[r²SCAN+U] orthorhombic BiFeO3: V/N = 12.0 Å^3/atom; vs measured: BiFeO3 (R3c): volume 12.48 Å³/atom (diffraction)
[HSE06 hybrid DFT] NaZn2GaTe4 (space group I-42m): V/N = 31.5 Å^3/atom
[HSE06 hybrid DFT] CaSbO3 (space group P21/c): V/N = 13.3 Å^3/atom
[r2SCAN meta-GGA] Mn3Co4Ge (space group I4/mmm): V/N = 11.5 Å^3/atom